{"compound": "CoCuAl3", "space_group": "P3m1", "method": "EAM (force field)", "cell volume per atom [Å3/atom]": 16}
{"compound": "InAlNSb", "space_group": "R3m", "method": "vdW-DF2", "density of states N(E) averaged over approximately E_F ± 0.2 eV [states/eV per atom]": 0.239}
{"compound": "AgCuIn", "space_group": "F-43m", "method": "PET-OMat-S (machine-learned potential)", "remark": "without LO-TO splitting", "ω_max(Γ) [1/cm]": 166}
{"compound": "zinc-blende InP", "space_group": "F-43m", "system": "-0.75% biaxial strain in the (001) plane", "method": "RPBE", "cell volume per atom [Å3/atom]": 27, "measured": "unstrained InP (F-43m): volume = 25.03 Å³/atom (diffraction)"}
{"compound": "ZrPtGe", "space_group": "F-43m", "method": "DFT-PBEsol", "calculated lowest direct bandgap [eV]": 1.872}
{"compound": "rocksalt columbium carbide", "space_group": "Fm-3m", "system": "+2.4% uniaxial strain along [110]", "method": "PET-OMAD-S (machine-learned potential)", "frequency of the lowest Γ-point optical mode (negative values denote imaginary frequencies) [1/cm]": 503.0}
{"compound": "aluminium nitride (AlN)", "system": "+2.4% biaxial strain in the (0001) plane, other dimensions held", "method": "DFT-PBEsol", "calculated lowest direct bandgap [eV]": 3.540, "measured": "unstrained AlN (wurtzite, P63mc): band gap = 6.23 eV"}
{"compound": "antifluorite dilithium selenide", "space_group": "Fm-3m", "system": "at 4 GPa", "method": "r2SCAN+SOC", "cell volume per atom [Å3/atom]": 16, "measured": "Li2Se (Fm-3m) at ambient pressure: volume = 18.05 Å³/atom (diffraction)"}